First-principles data

Q: What does DFT-LDA give for Mg<sub>3</sub>BN<sub>3</sub> in P6<sub>3</sub>/m?
A: The longitudinal sound velocity v<sub>l</sub> (polycrystalline) is 9.539 km/s, the transverse elastic wave velocity in the polycrystal is 5.656 km/s and the θ<sub>D</sub>^el is 872.5 K.

Q: What does DFT (PBEsol) give for inverse perovskite Ti<sub>3</sub>InN?
A: The longitudinal sound velocity v<sub>l</sub> (polycrystalline) is 5.782 km/s, the transverse elastic wave velocity in the polycrystal is 2.288 km/s and the θ<sub>D</sub>^el is 318.1 K.

Q: What does PET-OMAD-S (machine-learned potential) give for Ta<sub>2</sub>WRu in F-43m?
A: The longitudinal sound velocity v<sub>l</sub> (polycrystalline) is 4.774 km/s, the transverse elastic wave velocity in the polycrystal is 2.468 km/s and the θ<sub>D</sub>^el is 327.0 K.

Task: estimate the DFT (PBEsol) result for AgInTe<sub>2</sub> in R3m.
Answer: longitudinal sound velocity v<sub>l</sub> (polycrystalline) 3.077 km/s, transverse elastic wave velocity in the polycrystal 1.327 km/s and θ<sub>D</sub>^el 139.0 K
Experiment gives AgInTe2 (I-42d) a Debye temperature of 155.9 K (extrapolated to 0 K). Experiment gives AgInTe2 (diamond-like, I-42d) a longitudinal speed of sound of 3.159 km/s (ceramic, ultrasonic resonance interference) and a transverse speed of sound of 1.516 km/s (ceramic, ultrasonic resonance interference).

Task: estimate the DFT (PBEsol) result for HfTiB<sub>4</sub> in Pmmm.
Answer: longitudinal sound velocity v<sub>l</sub> (polycrystalline) 8.592 km/s, transverse elastic wave velocity in the polycrystal 5.611 km/s and θ<sub>D</sub>^el 877.1 K

Q: What does PET-OMAD-S (machine-learned potential) give for CsCl-type CsI (at 1 GPa)?
A: The longitudinal sound velocity v<sub>l</sub> (polycrystalline) is 2.418 km/s, the transverse elastic wave velocity in the polycrystal is 1.391 km/s and the θ<sub>D</sub>^el is 131.8 K.
As measured, CsI (CsCl type, Pm-3m) at ambient pressure has a longitudinal speed of sound of 2.225 km/s (286 K, Hill average from single-crystal constants, ultrasonic pulse) and a transverse speed of sound of 1.276 km/s (286 K, Hill average of single-crystal elastic constants, ultrasonic pulse). As measured, CsI (Pm-3m) at ambient pressure has a Debye temperature of 127 K.

Task: estimate the DFT (PBEsol) result for Li<sub>2</sub>TlAs in Fm-3m.
Answer: longitudinal sound velocity v<sub>l</sub> (polycrystalline) 3.353 km/s, transverse elastic wave velocity in the polycrystal 1.914 km/s and θ<sub>D</sub>^el 240.5 K

Q: What does DFT (PBEsol) give for TaNb<sub>6</sub>Au in Pm-3?
A: The longitudinal sound velocity v<sub>l</sub> (polycrystalline) is 5.119 km/s, the transverse elastic wave velocity in the polycrystal is 2.522 km/s and the θ<sub>D</sub>^el is 323.9 K.

Task: estimate the DFT (PBEsol) result for Ba<sub>2</sub>Ca<sub>8</sub>ZnCd in I4/mmm.
Answer: longitudinal sound velocity v<sub>l</sub> (polycrystalline) 3.381 km/s, transverse elastic wave velocity in the polycrystal 1.906 km/s and θ<sub>D</sub>^el 188.1 K

Q: What does PET-OMAD-S (machine-learned potential) give for Fe3GaN in Pm-3m?
A: The longitudinal sound velocity v<sub>l</sub> (polycrystalline) is 7.126 km/s, the transverse elastic wave velocity in the polycrystal is 3.973 km/s and the θ<sub>D</sub>^el is 612.3 K.

Q: What does PET-OMAD-S (machine-learned potential) give for MgCaScIn in F-43m?
A: The longitudinal sound velocity v<sub>l</sub> (polycrystalline) is 4.556 km/s, the transverse elastic wave velocity in the polycrystal is 2.577 km/s and the θ<sub>D</sub>^el is 293.6 K.

Task: estimate the DFT (PBEsol) result for CsRbPb<sub>2</sub>STe<sub>2</sub> in Cm.
Answer: longitudinal sound velocity v<sub>l</sub> (polycrystalline) 1.869 km/s, transverse elastic wave velocity in the polycrystal 0.828 km/s and θ<sub>D</sub>^el 80.32 K

Q: What does DFT (PBEsol) give for Rh<sub>10</sub>SnPb in C2/m (remark: doubtful: it relaxed to a cell whose proportions differ from the given one's by over 8%)?
A: The longitudinal sound velocity v<sub>l</sub> (polycrystalline) is 5.403 km/s, the transverse elastic wave velocity in the polycrystal is 2.793 km/s and the θ<sub>D</sub>^el is 380.6 K.

Task: estimate the GFN1-xTB (tight binding) result for AlGa<sub>3</sub>PAs<sub>2</sub>Sb in P1.
Answer: longitudinal sound velocity v<sub>l</sub> (polycrystalline) 4.648 km/s, transverse elastic wave velocity in the polycrystal 2.496 km/s and θ<sub>D</sub>^el 287.3 K

Q: What does DFT (PBEsol) give for Zn<sub>2</sub>CdHgS<sub>4</sub> in P-42m?
A: The longitudinal sound velocity v<sub>l</sub> (polycrystalline) is 4.319 km/s, the transverse elastic wave velocity in the polycrystal is 2.099 km/s and the θ<sub>D</sub>^el is 250.9 K.

Q: What does r2SCAN meta-GGA give for Mg<sub>4</sub>ZnCdSe<sub>6</sub> in P1?
A: The longitudinal sound velocity v<sub>l</sub> (polycrystalline) is 4.394 km/s, the transverse elastic wave velocity in the polycrystal is 2.163 km/s and the θ<sub>D</sub>^el is 243.8 K.